First-principles data

| Crystal | Space group | experiment | Functional | Result |
|---|---|---|---|---|
| Be<sub>4</sub>AlPSe<sub>4</sub> | Cmc2<sub>1</sub>, no. 36 | - | r²SCAN with the gap of HSE06, with independent particles | maximum principal index of refraction at λ = 450 nm 2.64 |
| FeAl<sub>2</sub>O<sub>4</sub> | I4<sub>1</sub>/amd, no. 141 | FeAl2O4 (Fd-3m): volume 9.69 Å³/atom (diffraction) | r²SCAN+U | average volume per atom 9.7 Å3/atom |
| TiV<sub>3</sub>Mn<sub>6</sub>Fe<sub>8</sub>Si<sub>6</sub> | P-3m1, no. 164 | - | r²SCAN | largest local moment 2.87 μ_B; μ<sub>0M</sub> 0.22 T; absolute spin polarisation at the Fermi level 100 % |
| CuS | F-43m | CuS (covellite, P63/mmc): formation enthalpy -53.1 kJ/mol, or -0.275 eV/atom (298.15 K) | r²SCAN | ΔH<sub>f</sub> -0.28 eV/atom |